Calculations on Ga4Sb3Bi in Pmm2 with PBEsol yield a bulk modulus K of 49 GPa.
Calculations on the (100) face of HfO2 (hafnium(IV) oxide) in P4_2/nmc, no. 137 (9.0 Å film) with WC (remark: doubtful: it includes the strain energy of another functional's geometry) yield an E_surf of 1.77 J/m².
Calculations on the (100) surface of TaNbC2 in C2/m (17.8 Å film) with PET-OMat-S (machine-learned potential) yield an E_surf of 1.15 J/m².
With PBEsol, we obtain for a trigonal potassium germanium fluoride(10-10) slab (19.5 Å film) an ionisation energy of 7.38 eV.
With WC, we obtain for LiCoAs in P4/nmm, no. 129 an electronic density of states near the Fermi level (within about 0.4 eV) of 0.660 states/eV per atom.
Calculations on neutral Mo(Ta) in TaMoS2Te2 in P-6m2, no. 187 (24-atom cell) with PBE+D3(BJ) yield an electronic density of states near the Fermi level (within about 0.4 eV) of 0.467 states/eV per atom.
Calculations on a MgCuO3(0001) slab in R-3, no. 148 (9.1 Å film) with PBE yield a net magnetic moment μ of 0.20 μ_B/atom.
With PET-OMat-S (machine-learned potential), we obtain for neutral V(Si) (next to 2 Co, 2 Ni and 6 Si) in CoNi3Si8 in Cmmm, no. 65 (24-atom cell, from the pure elements) a formation energy E_f of 1.61 eV.
With PBEsol, we obtain for a (010) film of GaAl2P3 (about 12 Å thick ({110} on the underlying cubic axes), with As for the outermost P) an ionisation energy of 5.28 eV.
With PBEsol, we obtain for WMo2 in P-3m1, no. 164 an electronic density of states near the Fermi level (within about 0.4 eV) of 0.607 states/eV per atom.
Calculations on Al substituting for Sn in a sheet of SnMgTiTe4 (1 in 4) with PBE (remark: doubtful) yield a vacuum work function of 4.81 eV.
With PBE, we obtain for neutral V(Zn) in K3ZnH5 in I4/mcm, no. 140 (36-atom cell, from the pure elements) (remark: doubtful: it includes the strain energy of another functional's geometry) a formation energy E_f of 3.70 eV.
Calculations on neutral V(O) (next to 1 Ge and 2 Ti) in GeTiO4 in Cmmm, no. 65 (24-atom cell, from the pure elements) with PBEsol yield a formation energy E_f of 4.48 eV.
Calculations on rock-salt stannous selenide in Fm-3m, no. 225 with PET-MAD-S 1.6 (machine-learned potential) yield an atomic volume of 27.4 Å³/atom. As measured, it has a volume of 27.27 Å³/atom (diffraction).
With HSE06, we obtain for Sn2GeSi5 in Pm, no. 6 (remark: doubtful: it includes the strain energy of another functional's geometry) an excess enthalpy over a mechanical mixture of Pm Sn3Si5 and Pm Ge3Si5 of 7.503 meV atom⁻¹.
With PBE, we obtain for a TaWO4(010) slab in Cmmm, no. 65 (10.7 Å film) an electronic density of states near the Fermi level (within about 0.2 eV) of 0.497 states/eV per atom.
Calculations on a two-dimensional structure of Re2CrMoO12 with RPBE (remark: doubtful) yield a vacuum work function of 6.63 eV.
Calculations on neutral V(Ag) in Zr2Ag in I4/mmm, no. 139 (27-atom cell) with PBE yield a mean radial displacement of the defect's first coordination shell (positive outward) of -0.008 Å and a maximum change in position of a host atom of 0.078 Å.
With HSE06@PBE, we obtain for the (010) surface of HfZrO4 in P21/c (9.7 Å film) an ionisation energy of 8.88 eV.
Calculations on a two-dimensional structure of PbBr2 (plumbous bromide) in Pnma, no. 62 (3 layers) with rev-vdW-DF2 (remark: doubtful) yield a hole effective mass m_h* harmonically averaged over directions of 1.204 mₑ.
Calculations on Ba4Sc2TaNbO12 in I4/mmm, no. 139 with LDA (remark: doubtful) yield a CBM effective mass of 0.42 mₑ.
Calculations on a two-dimensional structure of 2H-stannic sulfide in P-3m1, no. 164 (4 layers) with PBE+D3 yield a cleaving energy of 0.34 J/m².
Calculations on Sc2In2AlN5 in Imm2, no. 44 with PBE yield a minimum optical phonon frequency ω_min at the Γ point (imaginary modes negative) of -178.8 cm-1.
Calculations on a neutral N vacancy (site 4 of 4) in SiGe2N4 in P21/m (28-atom cell) with PBEsol (remark: doubtful: the moment doesn't fit the electron count, so bands are partly filled on this k-mesh) yield a calculated max. energy gap near E_F of 0.534 eV and a calculated energy separation between the highest filled and lowest empty states of 0.000 eV.